Simulation summary

Within PBE+D3(BJ), Mo2W2SSe7 [Pm, No. 6] (+3% biaxial strain in the (001) plane) is found to have a V/N of 20.4 A^3/atom.

Within HSE06@PBE, SnWS5 [C2] (+3% shear strain between [010] and [100]) (remark: doubtful: the cells may differ in a second way, such as a distortion that only some of them made, so their differences needn't come from the stated change) is found to have a calculated band-gap energy of 1.14 eV.

SiZrO4 [P-4m2, No. 115] was studied in DFT (PBE), where its formation enthalpy equals -2.50 eV per atom. Experiment gives SiZrO4 (I41/amd) a formation enthalpy of -2035 kJ/mol, or -3.516 eV/atom (powder, 298 K, oxide melt solution calorimetry).

Within HSE06 hybrid DFT, C40 chromium disilicide is found to have a calculated direct gap E_g,dir of 1.629 eV. Experimentally, CrSi2 (P6222) has a smallest direct gap of 0.67 eV (optical absorption).

Sb2Ga2PAs3 [R3m, No. 160] was studied in SevenNet-0 (machine-learned potential), where its V/N equals 27.9 A^3/atom.

Within HSE06 hybrid DFT, Ti2GdNaO6 [I-42m, No. 121] is found to have a magnetization M of 0.70 Bohr magnetons per atom.

Within PBE+D3(BJ), BiSbSe2Te [C2/m] (-2% uniaxial strain along [001]) is found to have an a-axis lattice constant of 19.54 angstrom, a unit-cell parameter b of 4.193 angstrom, a unit-cell parameter c of 7.090 angstrom, a theoretical density of 7.111 g cm⁻³, a nearest-neighbor distance averaged over all atoms of 2.880 angstrom and a shortest bond length from Te to its first coordination sphere of 3.160 angstrom.

ZnCdTe2 [P-4m2, No. 115] was studied in DFT (PBE), where its V/N equals 32.8 A^3/atom.

Within PBE+D3, beta-silicon nitride (+1.5% uniaxial strain along [0001], other dimensions held) is found to have an average electron effective mass of 0.50 m₀. In experiments on Si3N4 (amorphous), the electron mass is 0.5 m_e (film, approximate value).

Cu7InO4 [C2/m, No. 12] (-0.5% uniaxial strain along [001]) was studied in DFT (PBE), where its hole conductivity effective mass (directional harmonic mean) equals 1.446 m₀, its energy difference ΔE with respect to the unstrained lattice equals 0.027 meV atom⁻¹ and its applied uniaxial stress (σ > 0 for tension) equals -0.104 GPa.

NbTaHfSe6 [P3m1, No. 156] was studied in r²SCAN+rVV10 (remark: doubtful: it includes the strain energy of another functional's geometry), where its formation enthalpy equals -1.11 eV per atom.

In5P2As3 [Imm2, No. 44] (-1% biaxial strain in the (010) plane) was studied in DFT (PBE) (remark: without LO-TO splitting), where its highest-frequency Γ mode without LO–TO splitting equals 306 cm^-1.

Within SevenNet-0 (machine-learned potential), ZrN (zirconium nitride) [P6_3/mmc, No. 194] (+1% uniaxial strain along [0001]) is found to have a lowest optical phonon frequency at Γ (imaginary shown as negative) of 85.06 cm^-1.

2H-germanium carbide was studied in GW (G0W0 from PBEsol), where its calculated direct gap E_g,dir equals 3.943 eV.

Within DFT (PBE), Sn2AuNi5 [Amm2, No. 38] (remark: doubtful: it includes the strain energy of another functional's geometry) is found to have a formation enthalpy of -0.08 eV per atom.

Mo4S5Te3 [Pm, No. 6] was studied in PBE+D3(BJ), where its a-axis lattice constant equals 5.658 angstrom, its unit-cell parameter b equals 3.276 angstrom, its unit-cell parameter c equals 12.84 angstrom, its theoretical density equals 6.466 g cm⁻³, its nearest-neighbor distance averaged over all atoms equals 2.482 angstrom and its β angle of the conventional unit cell equals 90.09 °.